DFT results

Calculations on the (100) surface of SrAg4Ge2 [Cmmm] (11.0 Å film) with DFT-PBEsol yield a surface energy γ of 1.05 J/m^2.

Calculations on a (100) slab of CuBiO$_{3}$ (about 10 Å thick (on the ordered crystal's own axes), with Sb for the outermost Bi) with DFT-HSE06 yield an electron work function of 6.12 eV.

With DFT-HSE06, we obtain for Sc$_{3}$Zn$_{4}$Sn$_{2}$ [P-62m] a stiffness matrix element C33 of 139.5 GPa, a stiffness matrix element C44 of 72.45 GPa, a max. Γ phonon freq. (computed cell) of 249.3 cm⁻¹, an isotropic Poisson ratio (VRH) of 0.226, a v$_{L}$ (polycrystal) of 5.044 km s⁻¹ and a v$_{t}$ (polycrystal) of 3.001 km s⁻¹.

With DFT-PBEsol, we obtain for beta-osmium tetraphosphide an energy at which optical absorption first reaches 10 per micrometre of 1.878 eV, an optical reflectivity at a wavelength of 589 nm of 45.45 %, an index of refraction at 589 nm of 5.023, a k at 589 nm of 0.748, an index of refraction at 193 nm of 1.969 and a k at 193 nm of 3.159.

Calculations on gold [C2/m] with HISS+SOC yield a calculated band gap of 0.00 eV. When Au (Fm-3m) is measured, the band gap is 0 eV (a metal, no gap).

With DFT-r2SCAN, we obtain for Ni substituting for Pt (7-fold site) in Nb4Pt5Sn5 [P1] (1 in 10) a lattice constant a of 6.219 Å, a cell parameter along the b axis of 7.577 Å, a cell length c of 7.609 Å, a ⟨d$_{NN}$⟩ (dopant site, 7-fold coordination) of 2.573 Å and a relative change in volume per atom of -1.355 %.

With DFT-HSE06, we obtain for a (1 0 0)-oriented surface of W$_{2}$Mo$_{13}$ [P-1] (10.2 Å film) an electronic density of states near the Fermi level (within about 0.2 eV) of 0.522 states/eV per atom.

With EAM (force field), we obtain for NiAg$_{2}$Al$_{4}$ [I4mm] a lowest zone-center optical phonon frequency (negative if imaginary) of 53.57 cm⁻¹.

Calculations on Ga at the Zn position (Ga$_{Zn}$) (next to 10 Zn) in MgHfZn$_{11}$ [P-1] (1 in 22) with r2SCAN+SOC (remark: doubtful: it includes the strain energy of another functional's geometry) yield a substitution energy of 0.34 eV.

With DFT-r2SCAN, we obtain for the (11-20) surface of IrCo2AgAl4 [R-3m] (8.4 Å film) an average nearest-neighbor distance ⟨d$_{NN}$⟩ of 2.478 Å, a film thickness t from the outermost nuclear positions of 6.758 Å and a min. internuclear distance of 2.375 Å.

Calculations on a (1 0 0)-oriented surface of Pt$_{2}$Ni$_{2}$Cu$_{5}$Al [C2] (6.3 Å film) with DFT-HSE06 (remark: doubtful: it includes the strain energy of another functional's geometry) yield a surface energy γ of 1.52 J/m^2.

Calculations on neutral H in an interstitial position (H$_{i}$) in SnSSe [R3m] (24-atom cell) with DFT-r2SCAN yield a calculated widest gap in the density of states around E$_{F}$ of 0.719 eV and a calculated occupied-unoccupied gap of 0.000 eV. In the lab, SnSSe (alloy, P-3m1) shows a band gap of 1.59 eV (nanostructure, diffuse reflectance).

Calculations on a neutral native In interstitial (In$_{i}$) in ordered MgIn$_{4.5}$Ga$_{0.5}$ [P4/mmm] (24-atom cell) with DFT-r2SCAN (remark: doubtful) yield an electronic density of states near the Fermi level (within about 0.4 eV) of 0.362 states/eV per atom.

Calculations on a (1 0 0)-oriented surface of LaIrPdGa$_{2}$ [P4/nmm] (8.5 Å film) with DFT-HSE06 yield an electronic density of states near the Fermi level (within about 0.2 eV) of 0.459 states/eV per atom.

Calculations on a (1 0 0)-oriented surface of Li$_{2}$TlAsS$_{4}$ [I-42m] (13.2 Å film) with TM yield an electron affinity χ of 4.18 eV.

With GAM, we obtain for a (1 1 0)-oriented surface of tungsten [Pm-3n] (15.1 Å film) (remark: doubtful: it includes the strain energy of another functional's geometry) a surface energy γ of 4.43 J/m^2. In the lab, W (Im-3m) shows a mean surface energy of 2.8 J/m² (crystal-vapor).